Calculated properties

crystal & symmetry & case & measured & functional & remark & calculated band gap [eV] \\
\hline
Ga2AlInS6 & Cm, No. 8 & uniaxial ε_[010] = +1.5%, ε⊥ = 0 & - & PBEsol+D3(BJ) & - & 1.23 \\
Sb2Te3 & R-3m & - & band gap = 0.28 eV & PBE+D2 & doubtful: the gap is so narrow that the bands may be crossed or inverted & 0.10 \\
OsNa2S4 & P-62m, No. 189 & - & - & DFT (PBEsol) & - & 0.00 \\
Ta3Nb3C2N4 & Cm & at 2.5 GPa & - & DFT (r2SCAN) & - & 0.00 \\
ZnCdO2 & P4mm, No. 99 & - & - & hybrid DFT (HSE06) & - & 0.00 \\
Al2CS & P3m1 & - & - & LDA (VWN) & - & 1.57 \\
GaCu2ScO4 & P-3m1, No. 164 & under biaxial strain of +3% in the (0001) plane, other dimensions fixed & - & hybrid DFT (HSE06) & - & 1.98 \\
GeSi2N4 & R3m, No. 160 & +1.2% strain applied along the [1-100] axis & - & HSE06@PBE & - & 3.64 \\